Calculations on MnFeCo in I4mm, #107 with DFT (PBE) (remark: doubtful) yield a magnetic moment per atom of 0.5 μB/atom.

Calculations on ordered Sr0.5Ca0.5TiO3 in P4/mmm, #123 with HSE06 hybrid DFT yield a calculated bandgap energy of 3.4 eV.

Calculations on Li2PtCd in F-43m with DFT (PBE) yield a wavenumber of the lowest-lying optical phonon at the Brillouin zone centre (negative if imaginary) of 122.5 cm⁻¹.

Calculations on ordered Ba0.5Sr0.5TiO3 in Fm-3m, #225 (-3% biaxial strain in the (001) plane) with rigid-ion Morse (force field) yield a cell volume per atom of 12 Å³/atom.

With PET-MAD-S 1.6 (machine-learned potential), we obtain for Cs2PtH3F3 in Fmm2, #42 a Voigt–Reuss–Hill shear modulus of 7.29 GPa, a Young's modulus E in the Hill approximation of 19.28 GPa, a Poisson's ratio (Hill) of 0.323, a polycrystalline longitudinal elastic wave velocity v_l of 2.382 km/s, a transverse wave speed c_T in a polycrystalline solid of 1.218 km/s and a Debye temperature derived from elastic moduli of 150.8 K.

With rev-vdW-DF2, we obtain for GaAs in P63/mmc (remark: doubtful) a DOS within ~0.2 eV of E_F of 0.183 states/eV per atom.

With DFT-LDA, we obtain for Zr5C2As3 in R-3m, #166 a DOS within ~0.2 eV of E_F of 0.312 states/eV per atom.

Calculations on ScAlNb2O8 in Cm with DFT (PBE) (remark: doubtful) yield a directionally averaged hole effective mass (harmonic mean) of 4.657 mₑ.

With rev-vdW-DF2, we obtain for h-boron nitride in P63/mmc, #194 (-2.4% uniaxial strain along [11-20], other dimensions held) a calculated lowest direct band-gap energy E_dir of 3.609 eV. Experimentally, BN (hexagonal (layered), P63/mmc) has a smallest direct gap of 6.42 eV (film, 300 K, photocurrent excitation spectroscopy).

Calculations on SnPt2S6 in P-3m1, #164 (+2% biaxial strain in the (0001) plane, other dimensions held) with PBE+D3(BJ) yield a mean distance to the closest neighbouring atom of 2.473 Å, a d_min(Sn–first shell) of 2.586 Å and a longest Sn bond length in the first coordination shell of 2.586 Å.

Calculations on a nanosheet of AlVS4 with DFT (PBEsol) yield an E_form of -0.8 eV per atom.

Calculations on CaFe2PAs in I4mm, #107 with PW91 (remark: doubtful: it includes the strain energy of another functional's geometry) yield an E_form of -0.7 eV per atom.

With PET-OMAD-S (machine-learned potential), we obtain for ordered BaHf0.5Zr0.5P2 in P4mm, #99 (+1% biaxial strain in the (001) plane) an E_strain of 2.257 meV per atom and an average in-plane normal stress (+ tensile, − compressive) of 1.303 GPa.

Calculations on MnCoFe6 in Pmm2 (at 16 GPa) with DFT (PBEsol) yield a cell volume per atom of 10 Å³/atom.

With DFT (PBE), we obtain for TaVN2 in P-6, #174 (+1.5% uniaxial strain along [1-100]) a cell volume per atom of 11 Å³/atom.

With DFT (PBE), we obtain for Ti2PdAu in Pmm2 (+1.5% uniaxial strain along [001]) a DOS within ~0.2 eV of E_F of 1.121 states/eV per atom, a mean magnitude of the group velocity on the Fermi surface of 2.657 10⁵ m/s, an E_strain of 1.901 meV per atom and a stress along the uniaxial loading direction (positive for tension) of 2.470 GPa.